Calculated properties

ScAuSn (space group P6₃mc, No. 186) was studied in HSE, where its calculated energy band gap equals 0.00 eV.
VRuCoSi3 (space group R3m) (at 12 GPa) was studied in SevenNet-l3i5 (machine-learned potential), where its lowest Γ-point phonon frequency excluding acoustic modes (imaginary reported as negative) equals 70.40 cm⁻¹.
Within HSE, TiNbZn2 (space group P4/mmm) (-1% uniaxial strain along [100]) is found to have a calculated energy band gap of 0.00 eV.
Within HSE, MgHgTeSe (space group Pmm2, No. 25) is found to have an ω_max(Γ) of the simulation cell of 266.3 cm⁻¹ and an E_mix (ref. MgHgTe₂ and MgHgSe₂, both P-4m2) of 14.52 meV atom⁻¹.
RbLi2YCl6 (space group R-3) (at 6 GPa) was studied in HSE06+BSE, where its binding energy of the first direct exciton equals 1.587 eV, its energy of the lowest optically active exciton equals 5.349 eV and its n(589 nm) with excitonic effects equals 1.846.
Within GGA-PBEsol, ScY₂AlN₄ (space group P2/m, No. 10) is found to have a density of 5.255 g/cm^3, a mean nearest-neighbour distance of 2.246 Å, a lattice parameter along the a axis of 5.619 Å, a b-axis lattice constant of 3.240 Å, a lattice parameter c of 5.659 Å and a conventional-cell β of 110.3 °.
Within GGA-PBEsol, ScIrPtSn (space group I-4m2, No. 119) is found to have a second-order elastic constant C13 of 147.1 GPa, a second-order elastic constant C33 of 297.6 GPa, a second-order elastic constant C44 of 73.59 GPa, an unscreened plasma energy averaged over polarisation directions of 2.193 eV, an intraband plasma energy for polarisation parallel to the basal plane of 1.663 eV and a Drude plasma energy ħω_p along the c axis of 2.983 eV.
Within r2SCAN+SOC, Ta₂VFe₂Co (space group C2/m, No. 12) (remark: doubtful) is found to have a net magnetic moment μ of 0.83 μB per atom.
Within rSCAN, V₂Tl (space group I4/mmm, No. 139) is found to have an atomic volume of 16.3 Å^3/atom.
Pt₃SO₅ (space group R3, No. 146) was studied in DFT-LDA, where its CBM effective mass equals 0.92 m₀.
Within rev-vdW-DF2, MgI₂ (space group P6₃mc, No. 186) (remark: without LO-TO splitting) is found to have a highest phonon wavenumber at q = 0 (without LO–TO splitting) of 285 cm⁻¹.
Within r2SCAN+SOC, RbSiH₂ (space group C2, No. 5) is found to have a calculated energy band gap of 2.48 eV.
Y₂RuP (space group Amm2, No. 38) was studied in r²SCAN, where its atomic volume equals 20.9 Å^3/atom.
defect chalcopyrite CdAl₂Se₄ (space group I-4, No. 82) (in the unit cell of MgAl₂Se₄) was studied in SOGGA, where its total (electronic + ionic) dielectric constant equals 9.3.
zinc-blende AlP (ε_[111] = +3.6%, uniaxial) was studied in GFN1-xTB (tight binding), where its atomic volume equals 22.0 Å^3/atom.
alpha-SnS (space group Pnma) was studied in PBEsol on HSE06 bands + spin-orbit coupling (remark: doubtful), where its isotropically averaged hole mobility (T = 300 K) equals 36.77 cm2/V·s and its 300 K hole mobility in the direction normal to the strained plane equals 51.69 cm2/V·s. Measurements on it find a hole mobility of 90 cm²/(V s) (single crystal, 1e+18 carriers per cm³, 300 K, p-type).
RbLa2TlSe4 (space group P-6m2) was studied in GGA-PBEsol, where its ΔHf equals -1.58 eV atom⁻¹.
HfV₂CN₂ (space group I4mm, No. 107) was studied in GGA-PBEsol, where its second-order elastic constant C33 equals 465.0 GPa, its second-order elastic constant C44 equals 131.6 GPa, its unscreened plasma energy averaged over polarisation directions equals 5.420 eV, its intraband plasma energy for polarisation parallel to the basal plane equals 6.530 eV, its Drude plasma energy ħω_p along the c axis equals 1.688 eV and its orientation-averaged ρλ product equals 7.552 10⁻¹⁶ Ω m².
Within PBEsol+DMFT, Heusler NbCo₂Al (space group Fm-3m, No. 225) is found to have a largest long-lived d-shell local moment in the paramagnetic state of 0.579 Bohr magnetons, a largest instantaneous d-electron local moment of 1.709 Bohr magnetons and a mass enhancement m*/m of 2.085.
Within MACE-MPA-0 (machine-learned potential), SiO₂ (space group P2₁/c, No. 14) (remark: doubtful: the cells may differ in a second way, such as a distortion that only some of them made, so their differences needn't come from the stated change) is found to have an atomic volume of 15.6 Å^3/atom. When SiO2 (P3221) is measured, the volume is 12.56 Å³/atom (298 K, diffraction).
Within GGA-PBEsol, CaAu₂In (space group P4/mmm, No. 123) is found to have a second-order elastic constant C13 of 65.56 GPa, a second-order elastic constant C33 of 100.2 GPa, a second-order elastic constant C44 of 27.98 GPa, an unscreened plasma energy averaged over polarisation directions of 7.191 eV, an intraband plasma energy for polarisation parallel to the basal plane of 6.624 eV and a Drude plasma energy ħω_p along the c axis of 8.208 eV.
Within SCAN+rVV10, Fr2KLuI6 (space group Fm-3m) is found to have an atomic volume of 48.1 Å^3/atom.
Within v2-sregTM, Sn₂Si₂CGe₃ (space group Amm2, No. 38) (ε_[001] = -4.5%, uniaxial) (remark: doubtful: the k-mesh, or the interpolation on it, may be too coarse) is found to have a mean density of states in a window of roughly ±0.2 eV centred on EF of 0.151 states/eV per atom.
MnFe₂Co₃ (space group P4/mmm, No. 123) ((110)-plane biaxial strain: +1.2%) was studied in r2SCAN+rVV10, where its calculated energy band gap equals 0.00 eV.